Computed values

[PET-OMat-S (machine-learned potential)] PdAgCoIn (P3m1): isotropic shear modulus μ (Hill approximation) = 28.67 GPa, VRH-averaged elastic modulus E = 78.68 GPa, single-crystal elastic constant C11 = 119.5 GPa, single-crystal elastic constant C12 = 86.95 GPa, single-crystal elastic constant C13 = 85.91 GPa, single-crystal elastic constant C33 = 182.9 GPa
[PBE0] epsilon-InSe: theoretical minimum direct band gap = 1.641 eV [observed: band gap 1.31 eV (4 K, near-band-edge photoluminescence peak)]
[PBE+D3(BJ)] tetradymite-type Sb2SeTe2 (R-3m), +3.6% strain applied along the [0001] axis: minimum optical phonon frequency ω_min at the Γ point (imaginary modes negative) = 46.64 cm^-1
[EAM (force field)] AgAl (Pmmn), under biaxial strain of +1.2% in the (010) plane (remark: doubtful: it relaxed to a cell whose proportions differ from the given one's by over 8%): minimum optical phonon frequency ω_min at the Γ point (imaginary modes negative) = 87.88 cm^-1
[vdW-DF-cx] PTaF8 (Cmmm), at p = 1.5 GPa: cell volume per atom = 13.9 Å3/atom
[GGA-PBEsol] hcp Ag (P63/mmc), initial structure: hcp: DOS within ~0.2 eV of EF = 0.290 states/eV per atom, energy per atom referenced to the P63/mmc structure = 4.00 meV atom⁻¹
[PET-OMat-S (machine-learned potential)] ordered Mg0.25Cd0.25Zn0.5S (Amm2): isotropic shear modulus μ (Hill approximation) = 24.86 GPa, VRH-averaged elastic modulus E = 65.61 GPa, VRH Poisson's ratio = 0.320, longitudinal wave speed cL in a polycrystal = 5.052 km/s, aggregate shear-wave velocity VS = 2.600 km/s, ΘD (elastic) = 307.8 K
[RPBE] ordered Cd0.5Zn0.5S0.5Se0.5 (P3m1): cell volume per atom = 26.4 Å3/atom
[PET-OMat-S (machine-learned potential)] CoRu (Cmcm) (remark: without LO-TO splitting): highest Γ-point phonon frequency = 329 cm^-1
[WC] Mn3Se2 (P4mm), under +6.75% shear between [100] and [001] (remark: doubtful): E_strain = 5.829 meV atom⁻¹, shear stress = 1.786 GPa
[r2SCAN+D3(BJ)] realgar (AsS) (P21/c): harmonic mean of the directional hole effective masses = 1.169 m0
[r²SCAN] BaCo2Bi2O8 (R-3): net spin moment = 0.00 Bohr magnetons per atom
[GGA-PBEsol] CrNbO4 (I-4m2) (remark: doubtful: differences from other cells or methods may come from unequal k-meshes, smearings or other settings): highest spin magnetic moment among all atomic sites = 2.318 μB
[GGA-PBEsol] alpha-cristobalite SiO2 (P41212), at p = 1.5 GPa (remark: without LO-TO splitting): highest Γ-point phonon frequency = 1159 cm^-1 [observed: SiO2 (P41212) at ambient pressure: highest zone-centre phonon 1196 cm⁻¹ (powder, infrared spectroscopy)]
[LDA] HfSSe (P21/m), uniaxially strained by +1.6% along [001], zero transverse strain: theoretical bandgap = 0.36 eV
[GGA-PBEsol] Ge5SiN8 (I-4), +1.2% biaxial strain in the (001) plane: E_strain = 2.522 meV atom⁻¹, direction-averaged in-plane stress σip (positive for tension) = 3.225 GPa
[LDA] ordered In0.75Ga0.25 (Cmmm), at p = 1 GPa: DOS within ~0.2 eV of EF = 0.416 states/eV per atom
[GGA-PBE] NaSr2LaTi4O12 (P-42m): a-axis length = 5.520 Å, c-axis lattice parameter = 7.890 Å, ρ = 4.977 g/cm3, mean nearest-neighbour distance = 2.092 Å, smallest first-neighbour distance of lanthanum = 2.528 Å, first-shell La bond distance (max.) = 2.936 Å
[GGA-PBE] GeWS2Te2 (P3m1) (remark: doubtful: it includes the strain energy of another functional's geometry): formation energy = -0.11 eV per atom
[HSE06@PBE] SbSeBr (Pnma), at the lattice parameters of SbSBr: theoretical bandgap = 1.58 eV [observed: unstrained SbSeBr (SbSI type, Pnma): band gap 1.84 eV]
[GGA-PBE] La4Hf3O12 (R-3): electron effective mass m* = 1.66 m0
[GGA-PBE] SiGe (Cm), +1.6% biaxial strain in the (010) plane: first-shell Si bond distance (max.) = 2.463 Å, (010) out-of-plane strain = -0.645 %
[SevenNet-0 (machine-learned potential)] hexagonal LaCl3: cell volume per atom = 27.4 Å3/atom
[GGA-PBEsol] Al2Cu (P-3m1), +2% biaxial strain in the (0001) plane: (0001) out-of-plane strain = -1.004 %